First-principles data

Within r2SCAN+rVV10, SrSbSe₂F [P2₁/c, #14] is found to have a magnetization M of 0.00 μB/atom. Within hybrid DFT (HSE06), Na2CS3 [C2/c] is found to have a calculated VBM–CBM gap of 2.57 eV. Within r2SCAN+D4, GaSeCl [P2₁/m, #11] is found to have a density ρ of 3.89 g cm⁻³ and a formation energy ΔEcp relative to the most competing phases of 33 meV/atom. Experimentally, GaSeCl (phase not stated) has a density of 3.54 g/cm³. Within r2SCAN, of the electrons alone, at long wavelengths, LaPS [Pnma] is found to have a n_max − n_min of 0.215 and an index of refraction (n) of 3.053. Within hybrid DFT (HSE06), stannite Cu₂HgGeTe₄ [I4̄2m, #121] is found to have a ΔEf of -0.23 eV/atom. CuSi₄P₃ [R3m, #160] was studied in hybrid DFT (HSE06), where its mean atomic volume equals 18.4 Å^3/atom. CsCl-type RbH was studied in hybrid DFT (HSE06), where its calculated min. direct gap equals 4.27 eV, its density ρ equals 3.10 g cm⁻³ and its formation energy ΔEcp relative to the most competing phases equals 62 meV/atom. Experimentally, RbH (Fm-3m) has a band gap of 4.91 eV (powder, optical transmission). Experimentally, RbH (cubic, Fm-3m) has a density of 2.6 g/cm³ (298 K). Within r2SCAN+rVV10, Rb2BiCl3F2 [Pm] is found to have a magnetization M of 0.00 μB/atom. NaCaLaH₆ [P6̄, #174] was studied in r2SCAN+rVV10, where its mean atomic volume equals 12.5 Å^3/atom. Within DFT (r2SCAN), YZnPO [R3̄m, #166] is found to have a maximum directional lattice thermal conductivity at 300 K from the Boltzmann transport equation with r2SCAN of 9.86 W/m-K, a mean free path above which phonons carry half of the heat at 300 K (Boltzmann transport, r²SCAN) of 68.8 nm, an average LTC at 300 K excluding isotope scattering, from r2SCAN Boltzmann transport calculations of 8.75 W/m-K and a four-phonon scattering rate of heat-carrying phonons normalized to their total rate at 300 K (Boltzmann equation, r2SCAN functional) of 7 %. LaTh2 [I4/mmm] was studied in DFT (r2SCAN), where its ΔEf equals 0.04 eV/atom. Within DFT (r2SCAN), C14 Laves phase YTc₂ is found to have a ΔEf of -0.17 eV/atom. Within DFT (r2SCAN), CdIn3 [R-3m] is found to have a magnetization M of 0.00 μB/atom. RbTaOCl₄ [C2, #5] was studied in r2SCAN+rVV10, where its mean atomic volume equals 24.3 Å^3/atom. KGe3TaO9 [P-6c2] was studied in hybrid DFT (HSE06), where its calculated VBM–CBM gap equals 5.61 eV. Tl₂MoO₄ [C2/m, #12] was studied in r2SCAN+rVV10, where its ΔEf equals -1.67 eV/atom. Within DFT (r2SCAN), MgZrF₆ [R3̄, #148] is found to have a mean atomic volume of 15.3 Å^3/atom. ZrTiO₄ [Pnc2, #30] was studied in DFT (r2SCAN), where its electronic dielectric permittivity εel (r2SCAN meta-GGA) equals 5.44. WSbAsO₆ [Pc, #7] was studied in DFT (r2SCAN), where its density ρ equals 6.21 g cm⁻³, its formation energy ΔEcp relative to the most competing phases equals 21 meV/atom and its cohesive energy of the solid equals 5.14 eV/atom. defect chalcopyrite CdAl₂S₄ was studied in DFT (r2SCAN), where its electronic contribution to the dielectric constant equals 4.64, its frequency of the softest optical mode at the Brillouin-zone center equals 90 cm^-1, its top of the phonon spectrum at Γ with the LO–TO correction applied equals 502 cm^-1 and its mean wavenumber of the polar vibrational modes equals 156 cm^-1. Pb3TiO6 [Pm] was studied in hybrid DFT (HSE06), where its calculated VBM–CBM gap equals 2.18 eV. Within r2SCAN, of the electrons alone, at long wavelengths, Cs₂CdSn₄ [Imm2, #44] is found to have a n_max − n_min of 1.058 and an index of refraction (n) of 2.708. TlReO₄ [Cmc2₁, #36] was studied in HSE06, on the structure from r2SCAN, of the electrons alone, at long wavelengths, where its n_HSE06 equals 1.790 and its Δn (HSE06) equals 0.021. Within DFT (r2SCAN), CsCdF₃ [P6₃/mmc, #194] is found to have an electronic contribution to the dielectric constant of 2.25, a frequency of the softest optical mode at the Brillouin-zone center of -27 cm^-1 and a top of the phonon spectrum at Γ with the LO–TO correction applied of 390 cm^-1.